First-principles data

| formula | symmetry | theory | remark | formation energy from the elements [eV/atom] | measured |
|---|---|---|---|---|---|
| C7Si | P3m1 | PBEsol | - | 0.35 | - |
| Ru₃VZr₂Si₃ | Amm2 | LDA | doubtful: it includes the strain energy of another functional's geometry | -0.81 | - |
| CSiO₄ | F4̄3m | PBEsol | - | -1.77 | - |
| WTiO₅ | Amm2 | PBEsol | - | -2.49 | - |
| PtSi | P63mc | SCAN | doubtful: it includes the strain energy of another functional's geometry | -0.50 | PtSi (Pnma): formation enthalpy -120 kJ/mol (298.15 K) |
| Ni₃Pd₃GeSi₂ | P6̄ | TPSS | doubtful: it includes the strain energy of another functional's geometry | -0.59 | - |
| Cu₂HfYSi₄ | P4mm | PBEsol | - | -0.51 | - |
| Ge₃Si₇ | I4̄m2 | PBEsol | - | 0.01 | - |
| CrZr₅N₆ | Pmmm | revPBE | doubtful: it includes the strain energy of another functional's geometry | -1.55 | - |
| Ga₃B₂P₃Sb₂ | R3m | LDA | doubtful: it includes the strain energy of another functional's geometry | 0.06 | - |
| NbSiC₂ | P3m1 | PBEsol | - | 0.05 | - |
| Al₂AsSb | R3m | r2SCAN | - | -0.40 | - |
| VMnRbF₆ | Imma | PBE+U | - | -3.15 | - |
| Bi₂Pb₂Se₅ | P3̄m1 | PET-OMat-S (machine-learned potential) | doubtful: it includes the strain energy of another functional's geometry | -0.45 | - |
| ZnAgLa | P6̄m2 | PBE | - | -0.35 | - |
| NiCoRu₂Si₈ | P2/m | r2SCAN | - | -0.33 | - |
| Ti₂Hf₃Si₃ | P6₃/mcm | r²SCAN+rVV10 | doubtful: it includes the strain energy of another functional's geometry | -0.89 | - |
| CdMgS₂O₈ | Amm2 | PBEsol | - | -1.73 | - |
| In₄P₃As | Cm | PBEsol+D3 | doubtful: it includes the strain energy of another functional's geometry | -0.21 | - |
| orthorhombic magnesium silicon nitride | - | r2SCAN | doubtful: it includes the strain energy of another functional's geometry | -1.37 | - |
| GaIn₅P₆ | P3m1 | LDA | - | -0.21 | - |
| Nb₅TiN₆ | Cmmm | PBE | - | -1.12 | - |
| Pt3PdGe2Si2 | Pm | PET-OMAD-S (machine-learned potential) | - | -0.60 | - |
| full-Heusler SnNi₂V | - | PBEsol | - | -0.16 | - |
| Fe₁₀Mo₂Sm | Immm | PBE | - | 0.01 | - |
| Ga₆N₅P | Cm | SevenNet-0 (machine-learned potential) | - | -0.26 | - |
| PdPtFeCr | Pmm2 | SevenNet-0 (machine-learned potential) | - | -0.17 | - |
| TaSSe | P-6m2 | SevenNet-0 (machine-learned potential) | doubtful: it includes the strain energy of another functional's geometry | -0.92 | - |
| ZnGeN2 | P3m1 | PET-MAD-S 1.6+D3(BJ) (machine-learned potential) | - | -0.22 | - |
| Si4C3Ge | Cm | SevenNet-0 (machine-learned potential) | - | 0.52 | - |
| Co₂TaNb | P4/mmm | PBE | - | -0.09 | - |
| Al₅Mo | P6₃22 | TPSS | doubtful: it includes the strain energy of another functional's geometry | -0.25 | - |